Calculated properties

- bismuth iron molybdenum oxide (Bi₃FeMo₂O₁₂) (C2/c): BLYP energy of formation -1.71 eV per atom
- rock-salt SrSe (Fm-3m): revPBE energy of formation -2.02 eV per atom [experimental value: formation enthalpy -385.8 kJ/mol, or -1.999 eV/atom (298 K)]
- In₄(P₂S₆)₃ (P2₁/c): rVV10 energy of formation -0.38 eV per atom
- SbSeI (Pnma): r²SCAN energy of formation -0.36 eV per atom [experimental value: formation enthalpy -77.31 kJ/mol, or -0.2671 eV/atom (powder, 298 K, electromotive force)]
- L21 Pd₂ZrIn: PET-OMat (a learned potential that was trained on PBE), at its own relaxed structure and not DFT's energy of formation -0.70 eV per atom
- α-SnSe: BLYP (remark: it relaxed far from the starting structure) energy of formation -0.42 eV per atom [experimental value: formation enthalpy -88.6 kJ/mol, or -0.459 eV/atom]
- cesium copper iodide (Cs₃Cu₂I₅) (Pnma): vdW-DF-cx energy of formation -1.03 eV per atom
- rock-salt NdN: LDA energy of formation -1.61 eV per atom [experimental value: formation enthalpy -327 kJ/mol (rock salt)]
- Heusler Co₂FeGa: PET-OMATPES (a learned potential that was trained on r²SCAN), at its own relaxed structure and not DFT's energy of formation -0.28 eV per atom [experimental value: formation enthalpy -103 kJ/mol, or -0.267 eV per atom (give or take 0.027, at 298 K, by direct synthesis calorimetry)]
- Na₂MnGe₂Se₆ (I4/mcm): PBE+D3 (remark: D3 may have made this false) energy of formation -0.58 eV per atom
- LaOBr (P4/nmm): HSE06+D3 energy of formation -3.25 eV per atom
- titanium sulfide (TiS₃) (P2₁/m): vdW-DF2 energy of formation -1.04 eV per atom
- zircon-type YbVO₄: PBE+U energy of formation -2.87 eV per atom
- Heusler Pd₂ZrSn: revPBE energy of formation -0.71 eV per atom
- vanadium molybdenum oxide (VMoO₅) (P4/n): vdW-DF2 energy of formation -2.48 eV per atom
- B2 ScPt (Pm-3m): HSE energy of formation -1.34 eV per atom [experimental value: formation enthalpy -209.6 kJ/mol, or -1.086 eV/atom]
- A15 V₃Ir: GGA-PBE energy of formation -0.50 eV per atom
- cesium vanadium oxide (CsVO₃) (Pbcm): revPBE+D3 energy of formation -2.25 eV per atom
- thallium tantalum sulfide (Tl₃TaS₄) (I-43m): LAK energy of formation -0.93 eV per atom
- La5Ge3 (P63/mcm): LDA energy of formation -0.68 eV per atom
- B1 KBr: revTPSS energy of formation -1.83 eV per atom [experimental value: formation enthalpy -393.8 kJ/mol (single crystal, 298.15 K, solution calorimetry)]
- CsAg5Te3 (P42/mnm): revPBE energy of formation -0.31 eV per atom
- silver tungsten oxide (Ag₂WO₄) (Pnn2): LDA energy of formation -1.45 eV per atom [experimental value: Ag2WO4 (phase not stated): formation enthalpy -221.2 kcal/mol (298 K)]
- BaZnOS (Cmcm): vdW-DF3-opt2 energy of formation -1.96 eV per atom
- HoCoO3 (Pnma): revTPSS energy of formation -2.39 eV per atom
- barium manganese oxide (BaMnO₃) (P6₃mc): optB88-vdW energy of formation -2.61 eV per atom
- Heusler Ru₂HfSn: r²SCAN+rVV10, corrected for spin-orbit coupling energy of formation -0.71 eV per atom
- schreibersite (Fe₃P): GGA-PBEsol energy of formation -0.41 eV per atom [experimental value: formation enthalpy -163 kJ/mol, or -0.422 eV/atom (298 K)]
- Fe₂BP₃O₁₂ (P6₃/m): r²SCAN energy of formation -2.24 eV per atom
- chalcopyrite CdSnAs2 (I-42d): rVV10 energy of formation -0.10 eV per atom [experimental value: formation enthalpy -60.7 kJ/mol]
- half-Heusler LuPtBi: BLYP energy of formation -1.01 eV per atom
- alpha-SrTa₂O₆: PBE+D3 energy of formation -3.06 eV per atom